When VRb3O4 (Cmc21, #36) (no spin) is calculated with PBE, the volume per atom is 21.5 Å³ per atom. When Ni9Co3Na2Ge4As3 (P-6, #174) is calculated with PBEsol, the volume per atom is 13.0 Å³ per atom. We ran r2SCAN+rVV10 on NiK2As2 (Cmcm, #63) and found that its volume per atom is 26.9 Å³ per atom. In experiments on it, the volume is 26.32 Å³/atom (diffraction). When Zn2PtPdSb2 (P-4m2, #115) is calculated with r²SCAN, the volume per atom is 19.0 Å³ per atom. We ran PBE on K6Te5 (C2/m, #12) and found that its volume per atom is 42.7 Å³ per atom. We ran r²SCAN on β-K2CO3 and found that its volume per atom is 15.5 Å³ per atom. In the lab, K2CO3 (P21/c) shows a volume of 15.66 Å³/atom (diffraction). When RbSiON (Iba2, #45) is calculated with r²SCAN, the volume per atom is 14.9 Å³ per atom. When ReO3-type FeF3 (Pm-3m, #221) is calculated with PBE, the volume per atom is 14.7 Å³ per atom. In the lab, FeF3 (R-3c) shows a volume of 12.98 Å³/atom (diffraction). We ran r2SCAN+rVV10 on Ba3SbI3 (I4132, #214) and found that its volume per atom is 48.9 Å³ per atom. We ran r²SCAN on G-La2Si2O7 (P21/c) and found that its volume per atom is 14.3 Å³ per atom. When La2Si2O7 (P-1) is measured, the volume is 13.17 Å³/atom (diffraction). When rock-salt LaN is calculated with r²SCAN, the volume per atom is 18.7 Å³ per atom. Measurements on it find a volume of 18.62 Å³/atom (diffraction). We ran r2SCAN+U on MnNi2O4 (Cmmm, #65) and found that its volume per atom is 10.2 Å³ per atom. When BeP2O6 (I4122, #98) is calculated with PBE, the volume per atom is 24.2 Å³ per atom. In the lab, BeP2O6 (P21/c) shows a volume of 11.51 Å³/atom (diffraction). When Mn2NiP3O9F3 (P212121, #19) is calculated with r2SCAN+rVV10, the volume per atom is 11.8 Å³ per atom. When InTm3 (Pm-3m, #221) is calculated with r²SCAN, the volume per atom is 27.0 Å³ per atom. When KCu4Br5 (I-4) is calculated with HSE06, the volume per atom is 26.9 Å³ per atom. When VMnLiO4 (Cmcm, #63) is calculated with r2SCAN+rVV10, the volume per atom is 11.0 Å³ per atom. In experiments on VMnLiO4 (Cmcm), the volume is 11.45 Å³/atom (297 K, diffraction). When K2Ag2GeS4 (I222) is calculated with HSE06, the volume per atom is 26.0 Å³ per atom. In experiments on K2Ag2GeS4 (C2/c), the volume is 24.66 Å³/atom (diffraction). When HfMgS3 (Fddd, #70) is calculated with r²SCAN, the volume per atom is 20.8 Å³ per atom. When MgAgSn (F-43m) is calculated with PBE, the volume per atom is 23.4 Å³ per atom. When TcMnCl5 (C2/m, #12) is calculated with r2SCAN+U+rVV10, the volume per atom is 23.2 Å³ per atom. When Sn3Eu (Pm-3m, #221) is calculated with PBE, the volume per atom is 27.3 Å³ per atom. When IrLiH8 (I-4, #82) is calculated with r2SCAN+D4, the volume per atom is 8.7 Å³ per atom. We ran r2SCAN+U on CrTi2O5 (P-1) and found that its volume per atom is 10.6 Å³ per atom. In the lab, CrTi2O5 (C2/c) shows a volume of 10.37 Å³/atom (diffraction).